Computed values

We ran BEEF-vdW on Zn₃PbSe₃Te (P3m1) and found that its lowest optical phonon at the zone centre (negative if imaginary) is 12.58 cm⁻¹.

When YLiSe₂ (P4/mmm) is calculated with HSE06 hybrid DFT, the calculated band gap is 0.98 eV.

When hexagonal-diamond germanium ((112̄0)-plane biaxial strain: +2.4%, cell clamped out of plane) is calculated with GFN1-xTB (tight binding), the energy relative to the unstrained cell is 13.28 meV/atom and the mean in-plane stress, positive in tension is 3.416 GPa.

When Ga₂TeS₄ (C2/m) is calculated with PET-MAD-S 1.6+D3(BJ) (machine-learned potential), the lowest optical phonon at the zone centre (negative if imaginary) is 49.58 cm⁻¹.

When 1T-palladium ditelluride is calculated with r2SCAN meta-GGA (remark: without LO-TO splitting), the highest zone-center phonon frequency is 179 cm⁻¹.

When Ni₂B (dinickel boride) (I4/mcm) is calculated with r2SCAN meta-GGA, the lattice constant a is 4.927 Å, the lattice constant c is 4.214 Å, the density is 8.323 g/cm³, the mean distance to the nearest neighbour is 2.111 Å, the shortest distance from B to its first shell of neighbours is 2.107 Å and the longest distance from B to its first shell of neighbours is 2.113 Å. Measurements on it find a = 4.991, c = 4.247 Å (diffraction) and a density of 7.9 g/cm³ (298 K).

We ran EV93 on K2PbSe2O8 (R-3m) and found that its mean electronic relative permittivity is 3.043, its long-wavelength refractive index (mean over directions) is 1.744 and its birefringence (extraordinary less ordinary index) is -0.101.

We ran r2SCAN+rVV10 on WTi₄ (I4/m) and found that its volume is 16.8 Å³ per atom.

When SrTiO₃ (strontium titanium oxide) (R3̄c) is calculated with GGA-PBEsol (remark: doubtful: the cell is unstable against strain in DFT), the elastic constant C11 is 255.5 GPa, the elastic constant C12 is 198.1 GPa, the elastic constant C13 is 105.4 GPa, the elastic constant C33 is 317.8 GPa and the elastic constant C44 is 67.81 GPa.

We ran WC on Al4AsSb3 (P-4m2) (-2% uniaxial strain along [100]) and found that its calculated band gap is 0.69 eV.

We ran SevenNet-0 (machine-learned potential) on MoHfGe (Pnma) ((010)-plane biaxial strain: -0.5%) and found that its lowest optical phonon at the zone centre (negative if imaginary) is 60.33 cm⁻¹.

We ran PET-OMat-S (machine-learned potential) on AlZnBa₂ (P4/mmm) and found that its elastic constant C44 is 18.63 GPa, its Poisson's ratio (Hill average) is 0.240, its longitudinal speed of sound in a polycrystal is 3.046 km/s, its transverse speed of sound in a polycrystal is 1.781 km/s and its elastic Debye temperature is 178.8 K.

When BaPdSi3 (I4mm) is calculated with optB88-vdW, the formation energy is -0.53 eV per atom.

When Na₃H₂F (I4/mmm) is calculated with vdW-DF2, the calculated band gap is 4.08 eV.

We ran GGA-PBEsol on Rh₄Ti (I4/m) and found that its elastic constant C33 is 364.3 GPa, its elastic constant C44 is 175.1 GPa, its Drude plasma energy (mean over directions) is 3.884 eV, its Drude plasma energy (in the basal plane) is 3.937 eV, its Drude plasma energy (along c) is 3.775 eV and its resistivity times mean free path, ρλ (mean over directions) is 12.27 10⁻¹⁶ Ω m².

When Mo₂Nb₂SSe₇ (P3m1) is calculated with r2SCAN+rVV10, the lowest optical phonon at the zone centre (negative if imaginary) is 15.45 cm⁻¹.

When TiS₃ (titanium trisulphide) (Cmcm) ((010)-plane biaxial strain: +1.5%, cell clamped out of plane) is calculated with rVV10 (remark: without LO-TO splitting), the highest zone-center phonon frequency is 529 cm⁻¹. When unstrained TiS3 (type B, P21/m) is measured, the highest zone-centre phonon is 559 cm⁻¹ (Ag diatomic stretching mode, Raman scattering).

We ran MACE-MPA-0+D3(BJ) (machine-learned potential) on InSbSe3 (Cmc21) (+3% uniaxial strain along [100], other dimensions held) (remark: without LO-TO splitting) and found that its highest zone-center phonon frequency is 203 cm⁻¹.

When VRhBa₂O₆ (Fm3̄m) is calculated with PBE0-1/3, the calculated band gap is 3.42 eV.

When SnPt₇ (Fm3̄m) is calculated with HSE12s, the lowest optical phonon at the zone centre (negative if imaginary) is 67.33 cm⁻¹.

When AlGaSeS (P3m1) ((0001)-plane biaxial strain: -3%) is calculated with PBEsol on HSE06 bands with spin–orbit coupling, the electron mobility at 300 K (mean over directions) is 61.22 cm²/(V s), the electron mobility at 300 K (in the strained plane, on average) is 57.06 cm²/(V s), the electron mobility at 300 K (normal to the strained plane) is 69.53 cm²/(V s), the hole mobility at 300 K (mean over directions) is 90.80 cm²/(V s), the hole mobility at 300 K (in the strained plane, on average) is 135.7 cm²/(V s) and the hole mobility at 300 K (normal to the strained plane) is 1.083 cm²/(V s).

We ran GGA-PBEsol on TlLiSSe (Cc) and found that its hole mass (harmonic mean over directions) is 0.392 m_e, its shear modulus (Hill average) is 12.76 GPa, its Young's modulus (Hill average) is 33.90 GPa, its Poisson's ratio (Hill average) is 0.328, its longitudinal speed of sound in a polycrystal is 3.050 km/s and its transverse speed of sound in a polycrystal is 1.542 km/s.

When W2Al (I4/mmm) is calculated with HSEsol+SOC, the calculated band gap is 0.00 eV.

We ran GGA-PBEsol on Li₂TeBr₄I₂ (I4/m) and found that its calculated band gap is 0.69 eV.

We ran GGA-PBEsol on CrFeCoSi (F-43m) and found that its lowest optical phonon at the zone centre (negative if imaginary) is 257.9 cm⁻¹.

When WC-type zirconium monotelluride (-0.75% axial strain in the [112̄0] direction) is calculated with GGA-PBEsol, the volume is 23.2 Å³ per atom. Experiment gives unstrained ZrTe (P-6m2) a volume of 23.68 Å³/atom (diffraction).

When SnCu₅ (P2/m) is calculated with HSE06 hybrid DFT, the density of states within about 0.4 eV of the Fermi level is 0.217 states/eV per atom.

We ran GGA-PBEsol on SnGe₂S₆ (Fdd2) and found that its volume is 28.7 Å³ per atom.

When RhYH₆ (R3̄m) is calculated with HSE06 hybrid DFT, the elastic Debye temperature is 513.3 K.

When Ta3RuCd2 (P4/mmm) is calculated with vdW-DF, the density of states within about 0.2 eV of the Fermi level is 0.923 states/eV per atom.

When Sn₂TiZr₅ (I4/mmm) (shear strain of +1.5% between the [001] and [110] directions) is calculated with AM05, the density of states within about 0.2 eV of the Fermi level is 1.214 states/eV per atom, the energy relative to the unstrained cell is 1.113 meV/atom and the shear stress is 1.134 GPa.

We ran revPBE0 on RuNbP (F4̄3m) and found that its calculated band gap is 1.58 eV.